* BSeS (Aea2): HSE06 hybrid DFT calculated least direct gap 1.62 eV
* PbHgZrS4 (No. 82): HSE06 hybrid DFT calculated least direct gap 1.96 eV, density 5.59 g/cm³, energy above competing phases 202 meV/atom
* Zn2W3O8 (No. 186): r2SCAN meta-GGA calculated least direct gap 2.16 eV
* SrGa2Te4 (No. 82): HSE06 hybrid DFT calculated least direct gap 2.58 eV, density 4.96 g/cm³ [experimental value: SrGa2Te4 (I4/mcm): band gap 0.93 eV (powder, 295 K, diffuse reflectance)]
* InAlF4 (No. 15): HSE06 hybrid DFT calculated least direct gap 3.55 eV
* K2PtTe2 (Immm): HSE06 hybrid DFT calculated least direct gap 2.20 eV
* tetragonal SnF2: HSE06 hybrid DFT calculated least direct gap 4.87 eV
* scrutinyite-type SnO2: HSE06 hybrid DFT calculated least direct gap 3.21 eV [experimental value: SnO2 (Pbcn): band gap 3.74 eV (film, optical transmission)]
* Mg3Sb2 (No. 164): HSE06 hybrid DFT calculated least direct gap 1.78 eV
* Y2UO6 (No. 164): HSE06 hybrid DFT calculated least direct gap 3.46 eV
* Na3NbS4 (No. 217): HSE06 hybrid DFT calculated least direct gap 2.66 eV
* BeICl (No. 15): r2SCAN+rVV10 calculated least direct gap 4.65 eV
* NaSi5BO12 (No. 4): HSE06 hybrid DFT calculated least direct gap 7.33 eV
* Cu2HgSiTe4 (No. 111): HSE06 hybrid DFT calculated least direct gap 0.59 eV
* AsSeI (No. 14): HSE06 hybrid DFT calculated least direct gap 2.21 eV
* Ti(CN2)2 (No. 60): r2SCAN+D4 calculated least direct gap 1.77 eV
* CsGeClF2 (No. 11): HSE06 hybrid DFT calculated least direct gap 4.48 eV
* CaSn3GeTe5 (No. 8): HSE06 hybrid DFT calculated least direct gap 0.83 eV
* Sc3IF8 (I4mm): HSE06 hybrid DFT calculated least direct gap 2.93 eV
* KReN2 (P63/mmc): HSE06 hybrid DFT calculated least direct gap 2.32 eV
* FeOCl-type ScOCl (Pmmn): HSE06 hybrid DFT calculated least direct gap 6.02 eV, density 2.57 g/cm³, energy above competing phases -47 meV/atom
* Y3GaS6 (No. 36): HSE06 hybrid DFT calculated least direct gap 3.11 eV [experimental value: band gap 2.88 eV (powder, optical absorption edge)]
* Li2CdF4 (No. 12): HSE06 hybrid DFT calculated least direct gap 6.61 eV
* InAlSb2 (No. 156): HSE06 hybrid DFT calculated least direct gap 1.14 eV
* BiS2 (C2/m): HSE06 hybrid DFT calculated least direct gap 1.91 eV
* Ag2WS4 (No. 121): HSE06 hybrid DFT calculated least direct gap 2.49 eV
* In2TaIF6 (No. 147): r2SCAN+rVV10 calculated least direct gap 2.15 eV
* KSbO2 (No. 15): HSE06 hybrid DFT calculated least direct gap 2.79 eV
* Li3Mg4TaO8 (No. 8): r2SCAN meta-GGA calculated least direct gap 3.57 eV
* demicheleite-(I) (BiSI): HSE06 hybrid DFT calculated least direct gap 2.53 eV [experimental value: smallest direct gap 1.63 eV (room-temperature photoluminescence peak)]
* CsMgF3 (No. 221): HSE06 hybrid DFT calculated least direct gap 9.09 eV
* PbAl2O4 (No. 40): HSE06 hybrid DFT calculated least direct gap 5.27 eV